Calculated properties

rhombohedral Pb4CdS2Se3 [R3m, no. 160] by DFT-r2SCAN -> calculated bandgap 0.81 eV
rhombohedral TiSe2 (titanium diselenide) [R-3m, no. 166] by HSE06+D3(BJ) -> calculated bandgap 0.00 eV; vs experiment: TiSe2 (P-3m1): band gap 0.07 eV
K2NiF4-type C2S, at 8 GPa by DSH -> calculated bandgap 7.78 eV
monoclinic RhSeSO8 [Cm, no. 8], at 2 GPa by DFT (LDA) -> calculated bandgap 0.00 eV
tetragonal MnNi5Ga4 [P4/mmm, no. 123], at 10 GPa by AM05 -> calculated bandgap 0.00 eV
monoclinic V2FeCo3 [C2, no. 5], +3% biaxial strain in the (001) plane by DFT-r2SCAN (remark: doubtful) -> calculated bandgap 0.00 eV
tetragonal YLu5Ru4Ni2 [I4/mmm, no. 139], at 4.5 GPa by DFT-HSE06 -> calculated bandgap 0.00 eV
trigonal Ga2B4N5Sb [P3m1, no. 156] by DFT-r2SCAN -> calculated bandgap 0.00 eV